Compound; Symmetry; Case; Theory; Remark; Result; experimental value
ordered Zr0.5Ti0.5O2; I-4m2, no. 119; In-on-Ti substitution, substitution level 1/5; PBE; -; "lattice constant a 3.955 Å; lattice constant c 10.38 Å; mean distance from the doped site to its 6 nearest neighbours 2.158 Å; change in volume per atom 3.023 %"; -
B2 AlPt(110) slab; -; slab thickness = 17.3 Å; PBE; doubtful: it includes the strain energy of another functional's geometry; surface energy 0.9 J/m2; -
Ni2MgP(100) slab; Pnma, no. 62; slab thickness = 9.6 Å; PBEsol; -; density of states within about 0.2 eV of the Fermi level 0.411 states/eV per atom; -
AlIn2P2Sb; P3m1, no. 156; -; PBEsol; -; density of states within about 0.4 eV of the Fermi level 0.085 states/eV per atom; -
LaYH6O6; P-6; -; WC; doubtful: it includes the strain energy of another functional's geometry; formation energy -2.1 eV/atom; -
Pt3S2Se4; C2/m; neutral S vacancy, 27-atom cell, from the pure elements; PBEsol; -; formation energy 1.9 eV; -
Pb8SSe3Te4; C2/m, no. 12; neutral S-on-Se antisite (site 1 of 2), supercell size: 32 atoms, reference: pure elements; PBE; doubtful: it includes the strain energy of another functional's geometry; formation energy 0.0 eV; -
ZnPS3; C2/m, no. 12; 2D sheet, 2L; BLYP+D3; -; ionization potential 5.7 eV; -
BiCu; P63/mmc, no. 194; -; PBE+D3(BJ); -; "density of states within about 0.2 eV of the Fermi level 0.399 states/eV per atom; mean Fermi velocity 8.902 10⁵ m/s"; -
HfO2; P42/nmc; (100) surface, 3.6 Å film; HSE06@PBE; -; electron affinity 1.6 eV; HfO2 (phase not stated): electron affinity = 2.5 eV
RbNa3Li4O4; Pm; -; PBEsol; -; electron effective mass 0.43 m_e; -
VLi6Br8; Fm-3m, no. 225; -; PBE; -; largest spin moment on one atom 2.555 μB; -
ordered Ge0.5Si2.5N4; Pm, no. 6; C-on-N substitution (site 3 of 8), substitution level 1/16; PBE+D3; doubtful; net spin moment of the cell 1 μB; -
CaCo2As2; I4/mmm; -; PBEsol; -; "density of states within about 0.4 eV of the Fermi level 0.649 states/eV per atom; spin polarisation near the Fermi level 8.27 %; largest spin moment on one atom 0.601 μB"; ordered moment = 0.37 μB (for Co, 10 K, saturation magnetisation)
SnGaCu6; P-6m2, no. 187; -; vdW-DF-cx; -; density of states within about 0.4 eV of the Fermi level 0.299 states/eV per atom; -
TiKS2(11-20) slab; R-3m, no. 166; slab thickness = 3.7 Å; PBE; -; ionization potential 3.4 eV; -
hexagonal diamond Si; P63/mmc; (10-10) surface, 16.6 Å film, hydrogen-capped; PBEsol; -; electron affinity 3.9 eV; -
ordered W0.5Mo0.5S2; Pm, no. 6; 2D sheet, 3L; LDA; doubtful; ionization potential 5.5 eV; -
BN; P-6m2; sheet, 2 layers; rev-vdW-DF2; -; cleavage energy 0.4 J/m2; -
thortveitite-type indium disilicate(110) slab; -; slab thickness = 10.4 Å; PBEsol; -; electron affinity 5.1 eV; -
InAl6P7; Cm; neutral Al vacancy (site 3 of 6), 42-atom cell; PBEsol; -; "mean outward shift of the defect site's first shell of neighbours -0.114 Å; largest shift of a host atom 0.127 Å"; -
SiGe; Iba2; -; r2SCAN; -; "density of states within about 0.4 eV of the Fermi level 0.096 states/eV per atom; energy of mixing from Si and Ge in the Ia-3 structure 17.17 meV/atom"; -
InAlNAs; P3m1, no. 156; -; PBE; -; volume 19 Å³/atom; -
InSc2N3; I4/mmm, no. 139; neutral In monovacancy, simulation box of 30 atoms; PBEsol; doubtful; "net spin moment of the cell 0.445 μB; largest spin moment on one atom 0.041 μB"; -
ordered Ga0.5Al0.5P; P3m1, no. 156; neutral P monovacancy (next to 3 Al and 1 Ga), supercell size: 36 atoms, reference: pure elements; PBEsol; doubtful: it includes the strain energy of another functional's geometry; formation energy 4.0 eV; -
SnZrHfSe6; P3m1, no. 156; As-on-Se substitution (site 1 of 6), substitution level 1/24; PBE+D3(BJ); doubtful; net spin moment of the cell 0.925 μB; -
NaNbCl6; P21/c; -; r2SCAN+D3(BJ); -; computed band gap 2.6 eV; -
Sb2Se2Te; R3m, no. 160; -; SevenNet-0+D3(BJ) (machine-learned potential); -; formation energy -0.3 eV/atom; -
wurtzite silicon carbide; -; -; HSE06@PBE; -; computed smallest direct gap 5.029 eV; SiC (3C, F-43m): smallest direct gap = 5.8 eV (X5v-X1c critical point transition, assigned with band calculation, reflectivity)
TiZrSi2O8; Pm, no. 6; -; PBEsol; -; "density 2.374 g/cm³; mean distance to the nearest neighbour 1.694 Å; lattice constant a 5.070 Å; lattice constant b 5.771 Å; lattice constant c 7.729 Å; β of the conventional cell 90.22 °"; -
orthorhombic dimolybdenum carbide; -; -; PW91; -; density of states within about 0.4 eV of the Fermi level 0.555 states/eV per atom; -
InN; -; (10-10) film, about 12 Å thick, with Ga for the outermost In; PBE0@PBE; -; ionization potential 6.5 eV; -